Calculated properties

Task: estimate the MACE-MPA-0 (machine-learned potential) result for GaPd₆La₂ in C2/m.
Answer: shear modulus (Hill average) 31.49 GPa, Young's modulus (Hill average) 85.43 GPa, highest zone-centre vibration of the computed cell 242.5 cm⁻¹, Poisson's ratio (Hill average) 0.356, longitudinal speed of sound in a polycrystal 3.892 km/s and transverse speed of sound in a polycrystal 1.839 km/s

Task: estimate the optB86b-vdW result for tantalum on the titanium site in CuMoTiZr in F4̄3m (1 out of 8).
Answer: density of states within about 0.4 eV of the Fermi level 0.795 states/eV per atom

Q: What does DFT (PBEsol) give for La2Cu3Al in P63/mmc?
A: The bulk modulus is 78 GPa.

Task: estimate the HISS result for indium on the gallium site in GaIr₃Sc₂ in P3̄m1 (1 out of 6) (remark: doubtful).
Answer: density of states within about 0.4 eV of the Fermi level 0.054 states/eV per atom

Q: What does DFT (r2SCAN) give for the (11-20) surface of In3AlAs2Sb2 in P3m1 (8.8 Å film)?
A: The mean distance to the nearest neighbour is 2.624 Å, the distance between the film's outermost nuclei is 7.668 Å and the shortest distance between two atoms is 2.401 Å.

Task: estimate the SCAN+rVV10 result for molybdenum on the chromium site (8-fold site) in Cr₅Ge₃C in P6₃/mcm (1 out of 20).
Answer: density of states within about 0.4 eV of the Fermi level 0.644 states/eV per atom, spin polarisation near the Fermi level 13.06 %, net spin moment of the cell 25.08 μB and largest spin moment on one atom 2.177 μB

Experiment gives Ag2CO3 (P21/m) an optical gap of 2.36 eV (from a Tauc plot for an indirect gap, at an unstated temperature, by diffuse reflectance, on a powder).
Q: What does DD-r2SCANH give for selenium on the carbon site in monoclinic Ag₂CO₃ (1 out of 6)?
A: The calculated widest gap near the Fermi level is 2.963 eV and the calculated gap between filled and empty levels is 2.963 eV.

Q: What does DFT (PBEsol) give for PdMo₂Hf₃ in Cmmm?
A: The bulk modulus is 172 GPa.